{"compound": "ordered Ga0.5Al0.5N", "space_group": "R-3m, #166", "system": "-2% (0001) biaxial strain", "method": "PET-MAD-S 1.6 (machine-learned potential)", "strain energy [meV atom⁻¹]": 15.44, "⟨σ∥⟩ (tension positive) [GPa]": -14.57}
{"compound": "ordered Cs0.5Rb0.5Cl", "space_group": "P-3m1, #164", "system": "+3% (0001) biaxial strain", "method": "MACE-MPA-0 (machine-learned potential)", "strain energy [meV atom⁻¹]": 3.750, "⟨σ∥⟩ (tension positive) [GPa]": 0.481}
{"compound": "ordered PbS0.5Se0.5", "space_group": "R-3m, #166", "measured": "PbS0.5Se0.5 (alloy, Fm-3m): band gap = 0.33 eV (300 K)", "method": "GW (G₀W₀@PBE)", "calculated electronic band gap [eV]": 0.63}
{"compound": "ordered Ta1.5Nb0.5Se8I", "space_group": "F222, #22", "method": "DFT (PBEsol)", "longest center-to-vertex distance in the Ta coordination polyhedron [angstrom]": 2.704}
{"compound": "ordered Hf0.5Zr0.5SSe", "space_group": "P3m1, #156", "method": "PBE+D3(BJ)", "cell volume per atom [Å³ per atom]": 22.9}
{"compound": "TiMnSrSe4", "space_group": "Imma, #74", "system": "+1.5% (001) biaxial strain", "method": "DFT (PBEsol)", "magnetization M [Bohr magnetons per atom]": 0.71}
{"compound": "ordered Hf0.5Zr0.5O2", "space_group": "Pc, #7", "system": "-0.5% (001) biaxial strain", "method": "DFT (PBEsol)", "mh* (harmonic average over directions) [m_e]": 1.962, "strain energy [meV atom⁻¹]": 0.938, "⟨σ∥⟩ (tension positive) [GPa]": -2.390}
{"compound": "In3Y2N5", "space_group": "R-3m, #166", "method": "PET-OMat-S+D3(BJ) (machine-learned potential)", "C44 [GPa]": 79.05, "VRH Poisson's ratio": 0.272, "longitudinal wave speed cL in a polycrystal [km/s]": 6.212, "vt (polycrystal) [km/s]": 3.476, "elastic-constant Debye temperature TD [K]": 485.4}
{"compound": "MgH2O2", "system": "2D sheet", "method": "r2SCAN meta-GGA", "IP [eV]": 4.75}
{"compound": "IrSrPb2O6", "space_group": "Fm-3m, #225", "method": "DFT-LDA", "density of electronic states g(E) within roughly 0.2 eV on either side of the Fermi level [states/eV per atom]": 0.570}
{"compound": "rock salt TlI", "method": "DFT (PBE)", "me* [m_e]": 0.31}
{"compound": "ZnMnSSe", "space_group": "Cm, #8", "method": "DFT (PBEsol)", "remark": "doubtful", "me* [m_e]": 1.30}
{"compound": "RbCl", "space_group": "Fm-3m, #225", "system": "lattice fixed to that of CsCl", "measured": "unstrained RbCl (NaCl structure, Fm-3m): zone-centre TO phonon = 124 cm⁻¹ (80 K, inelastic neutron scattering)", "method": "r2SCAN meta-GGA", "remark": "without LO-TO splitting", "highest Γ-point phonon frequency [cm^-1]": 72}
{"compound": "Si3CGe2", "space_group": "P3m1, #156", "system": "-1.5% (0001) biaxial strain", "method": "PW91", "density of electronic states g(E) within roughly 0.2 eV on either side of the Fermi level [states/eV per atom]": 0.152}
{"compound": "ordered Mg0.2Hg0.4Zn0.4S", "space_group": "Imm2, #44", "method": "r2SCAN meta-GGA", "mh* (harmonic average over directions) [m_e]": 0.378}
{"compound": "half-Heusler FeTaSb", "system": "+1% (001) biaxial strain", "method": "DFT-LDA", "remark": "doubtful", "me* [m_e]": 0.33}